{"formula": "NiTe2", "sg": "Cmcm, #63", "xc": "LDA", "remark": "doubtful: it includes the strain energy of another functional's geometry", "energy relative to the R-3m phase [meV atom⁻¹]": 0.72}
{"formula": "PbGe9", "sg": "I-4m2, #119", "case": "+0.5% biaxial strain in the (100) plane", "xc": "r2SCAN", "electronic density of states near the Fermi level (within about 0.2 eV) [states/eV per atom]": 0.047, "energy difference ΔE with respect to the unstrained lattice [meV atom⁻¹]": 0.386, "mean biaxial stress (tension positive) [GPa]": 0.631}
{"formula": "Cs2K3AuO2Te", "sg": "P-4m2, #115", "case": "on the lattice of K3Rb2AuO2Te", "xc": "HISS", "effective mass of electrons [m_e]": 1.05}
{"formula": "SrZrSeO6", "sg": "P312, #149", "case": "on the lattice of SrZrTeO6", "xc": "DD-r²SCANH", "theoretical minimum vertical band gap [eV]": 4.744}
{"formula": "HfZr7C4O", "sg": "R3m, #160", "xc": "MACE-MPA-0 (machine-learned potential)", "G_Hill [GPa]": 80.14, "Hill Young's modulus E_H [GPa]": 204.4, "elastic stiffness coefficient c11 [GPa]": 282.9, "elastic stiffness coefficient c12 [GPa]": 99.72, "elastic stiffness coefficient c13 [GPa]": 83.15, "elastic stiffness coefficient c33 [GPa]": 267.9}
{"formula": "Y2MnCuSi4", "sg": "Amm2", "case": "on the lattice of La2MnCuSi4", "xc": "MS-B86bl", "electronic density of states near the Fermi level (within about 0.2 eV) [states/eV per atom]": 0.415, "spin polarization near the Fermi level [%]": -23.97, "maximum site-projected spin moment [μ_B]": 2.240}
{"formula": "InGa3Al3As7", "sg": "R3m, #160", "case": "-0.75% biaxial strain in the (0001) plane", "xc": "PBEsol", "effective mass of electrons [m_e]": 0.05}
{"formula": "Ca3GeO5", "sg": "P-43m, #215", "xc": "r2SCAN", "heat of formation [eV/atom]": -2.79}
{"formula": "VZrCN", "sg": "R3m, #160", "case": "+0.5% uniaxial strain along [0001]", "xc": "TPSS", "theoretical VBM–CBM gap [eV]": 0.00}
{"formula": "CdPbSeTe", "sg": "P4/nmm, #129", "case": "at 3 GPa", "xc": "PBEsol", "mean atomic volume [Å^3/atom]": 26.9}
{"formula": "Pd8In", "sg": "I4/mmm", "xc": "PBEsol", "mean atomic volume [Å^3/atom]": 15.0}
{"formula": "Sr2PtGe", "sg": "R3m, #160", "xc": "optB88-vdW", "remark": "doubtful", "average Fermi velocity [10⁵ m/s]": 3.037}
{"formula": "ordered CdSe0.5S0.5", "sg": "Pmc21, #26", "xc": "evGW0@r²SCAN", "photon energy at which the absorption coefficient reaches 10 μm⁻¹ [eV]": 3.270, "R at 589 nm [%]": 20.24, "refractive index at 589 nm": 2.615, "k (589 nm)": 0.216, "refractive index at 193 nm": 2.069, "k (193 nm)": 1.492, "experimental value": "CdSe0.5S0.5 (alloy, P63mc): refractive index = 2.35 (film, transmission)"}
{"formula": "CdPb4S5", "sg": "I4/mmm", "case": "-2% uniaxial strain along [100]", "xc": "HSE06", "mean atomic volume [Å^3/atom]": 25.5}
{"formula": "CrAsS2", "sg": "C2/m, #12", "case": "on the lattice of CrSbS2", "xc": "HSE06", "electronic density of states near the Fermi level (within about 0.4 eV) [states/eV per atom]": 0.165, "maximum site-projected spin moment [μ_B]": 2.964}
{"formula": "PbHgTe2", "sg": "C2/m, #12", "xc": "SevenNet-0 (machine-learned potential)", "mean atomic volume [Å^3/atom]": 34.5}
{"formula": "ZnBiP", "sg": "P3m1, #156", "xc": "HSE06", "mean atomic volume [Å^3/atom]": 21.4}
{"formula": "Pt5Pd3", "sg": "R-3m, #166", "xc": "HSE06", "remark": "doubtful: it includes the strain energy of another functional's geometry", "heat of formation [eV/atom]": -0.07}
{"formula": "Li5HF4", "sg": "R-3m", "xc": "r2SCAN", "theoretical minimum vertical band gap [eV]": 6.548}
{"formula": "CaMgCu2Al2", "sg": "P-3m1, #164", "xc": "SevenNet-0 (machine-learned potential)", "mean atomic volume [Å^3/atom]": 18.6}
{"formula": "ordered In0.5Ga2.5BP4", "sg": "R3m, #160", "case": "-1.6% uniaxial strain along [0001]", "xc": "PBEsol", "remark": "doubtful: the gap is so narrow that the bands may be crossed or inverted", "theoretical minimum vertical band gap [eV]": 0.019}
{"formula": "K2HgGeSe4", "sg": "I-42m, #121", "xc": "r2SCAN", "mean atomic volume [Å^3/atom]": 28.1}
{"formula": "Ni12AlP3", "sg": "P4/mmm, #123", "case": "+1.6% biaxial strain in the (100) plane, other dimensions held", "xc": "PBEsol", "electronic density of states near the Fermi level (within about 0.4 eV) [states/eV per atom]": 0.783, "energy difference ΔE with respect to the unstrained lattice [meV atom⁻¹]": 7.934, "mean biaxial stress (tension positive) [GPa]": 7.303}
{"formula": "Mg3GaSn4", "sg": "Pmmm, #47", "xc": "r2SCAN", "largest Ga–ligand distance in the first coordination shell [Å]": 3.232}
{"formula": "CoAu5", "sg": "Cmmm, #65", "xc": "PBEsol", "remark": "not the ground state", "heat of formation [eV/atom]": 0.15}
{"formula": "Ag3PS4", "sg": "I-42m, #121", "case": "-2% biaxial strain in the (001) plane", "xc": "HSE06", "theoretical VBM–CBM gap [eV]": 2.22, "experimental value": "unstrained Ag3PS4 (Pmn21): optical gap = 2.43 eV (at room temperature, by diffuse reflectance)"}
{"formula": "Ti8Ir", "sg": "I4/mmm, #139", "case": "at 8 GPa", "xc": "r2SCAN", "a-axis length [Å]": 9.670, "length of lattice vector c [Å]": 3.003, "D_calc [g/cm³]": 6.803, "mean nearest-neighbour distance [Å]": 2.686, "shortest Ti–X distance (X in the first shell) [Å]": 2.667, "largest Ti–ligand distance in the first coordination shell [Å]": 3.277}
{"formula": "AuAlSe2", "sg": "I-42d, #122", "xc": "AM05", "remark": "without LO-TO splitting", "highest-frequency Γ mode without LO–TO splitting [cm⁻¹]": 349}
{"formula": "ordered HfIrCoIn0.5Ga0.5", "sg": "P-4m2, #115", "case": "P-4m2 order with 33% unlike pairs", "xc": "PET-OMat-S (machine-learned potential)", "energy relative to the P-4m2 ordering with 100% unlike pairs [meV atom⁻¹]": 46.52}
{"formula": "PdAl", "sg": "Cmcm, #63", "xc": "r2SCAN", "mean atomic volume [Å^3/atom]": 14.8}
{"formula": "GaBr2", "sg": "C2/m, #12", "case": "at 1.5 GPa", "xc": "LDA", "effective mass of electrons [m_e]": 0.28}
{"formula": "Ga7P4As3", "sg": "R3m, #160", "xc": "evGW0@PBEsol", "theoretical VBM–CBM gap [eV]": 1.78}